Calculated properties

compound & space group & functional & volume [Å³/atom] & measured \\
\hline
FeNi$_2$Sn$_2$ & P3m1 & DFT-r2SCAN & 15.9 & - \\
Cs$_2$SrCoO$_4$ & P2$_1$/m & r2SCAN+U & 21.1 & - \\
SrCa$_2$N$_2$ & C2/c & DFT-r2SCAN & 19.4 & - \\
Al$_2$VO$_4$(PO$_4$) & Amm2 & r2SCAN+U & 10.2 & - \\
B20 PdAl & - & DFT-r2SCAN & 14.4 & - \\
GdW$_2$O$_7$(OH) & Pc & r2SCAN+U & 12.7 & - \\
Li$_2$MoN$_2$ & P-3m1 & DFT-HSE06 & 8.7 & - \\
CrTi$_2$O$_5$ & C2/c & DFT-r2SCAN & 10.4 & volume 10.37 Å³/atom (diffraction) \\